Calculated properties

compound & symmetry & system & experiment & functional & remark & calculated band gap [eV] \\
\hline
GdCd$_{4}$O(BO$_{3}$)$_{3}$ & Cm & structure relaxed at the r²SCAN level & - & CAM-B3LYP & - & 6.87 \\
Li$_{2}$SO$_{4}$·H$_{2}$O & P2$_{1}$ & structure relaxed at the r²SCAN level & - & QSGW with the vertex & - & 10.94 \\
LaSbS$_{2}$Br$_{2}$ & P2$_{1}$/c & r2SCAN+rVV10 optimized structure & - & G0W0@r2SCAN, plus r2SCAN's shift by spin-orbit coupling & - & 3.46 \\
Na$_{2}$O & Fm$\bar{3}$m & - & - & DFT-PBE & - & 1.88 \\
SrSn2Se4 & Fdd2 & - & - & B3LYP & it relaxed far from the starting structure & 2.64 \\
scheelite-type BaWO$_{4}$ & I4$_{1}$/a & structure relaxed at the r²SCAN level & - & HSE06 with spin-orbit coupling & - & 6.29 \\
CaMg$_{2}$Bi$_{2}$ & P$\bar{3}$m1 & - & - & DFT-HSE06 & - & 1.06 \\
cubic perovskite CsSnCl$_{3}$ & - & - & band gap = 2.83 eV (cubic perovskite, powder, 300 K, UV-visible diffuse reflectance) & DFT-r2SCAN & - & 1.01 \\
beta-Bi$_{2}$Mo$_{2}$O$_{9}$ & - & - & optical gap = 2.7 eV (direct transition assumed, diffuse reflectance Tauc plot) & B3LYP & - & 4.50 \\
BaSnS$_{2}$ & P2$_{1}$/c & - & band gap = 2.4 eV (monoclinic) & PBE0 & - & 2.90 \\
AsSeI & P2$_{1}$/c & - & - & HSE06, corrected for spin-orbit coupling & it relaxed far from the starting structure & 2.49 \\
Tl$_{2}$CeP$_{2}$S$_{7}$ & P2$_{1}$/c & r2SCAN+rVV10 optimized structure & - & CAM-B3LYP & - & 5.97 \\
PrLuSe3 & Cmcm & - & band gap = 1.56 eV (powder, diffuse reflectance) & DFT-HSE06 & 4f levels left out & 1.14 \\
Ba$_{6}$SbB$_{3}$S$_{12}$ & P2$_{1}$/c & - & - & r2SCAN, corrected for spin-orbit coupling & - & 2.86 \\
zinc-blende GaAs & F-43m & - & band gap = 1.43 eV (sphalerite, at Γ) & revTPSS & - & 0.59 \\
orthorhombic LiGaSe$_{2}$ & - & structure relaxed at the r²SCAN level & band gap = 3.34 eV (single crystal, 298 K) & HISS & - & 3.62 \\
Cs$_{2}$SnP$_{2}$Se$_{6}$ & P2$_{1}$/c & r2SCAN+rVV10 optimized structure & band gap = 2.06 eV (monoclinic) & G0W0@HSE06 & - & 3.49 \\
chalcopyrite LiGaTe$_{2}$ & I$\bar{4}$2d & r2SCAN+rVV10 optimized structure & band gap = 2.31 eV (chalcopyrite) & PBE0 & - & 3.15 \\
rhombohedral AgTaO$_{3}$ & R3c & structure relaxed at the r²SCAN level & - & DD-RSH-CAM with spin-orbit coupling & - & 4.25 \\
LiF & Fm-3m & - & band gap = 13.7 eV (single crystal, direct) & r2SCAN+D4 & - & 10.40 \\
RbAuI3 & C2/m & - & band gap = 1.11 eV (distorted double perovskite, monoclinic, powder absorption spectroscopy) & B3LYP & it relaxed far from the starting structure & 1.85 \\
Bi4Ge3O12 & I-43d & on the r2SCAN structure & band gap = 4.1 eV (eulytite, 298 K, approximate value) & DFT-HSE06 & - & 4.94 \\
zircon-type TbPO$_{4}$ & - & - & - & B3LYP & 4f levels left out & 8.01 \\
chalcopyrite LiInTe$_{2}$ & - & - & band gap = 1.46 eV (chalcopyrite) & r2SCAN+D4 & - & 1.95 \\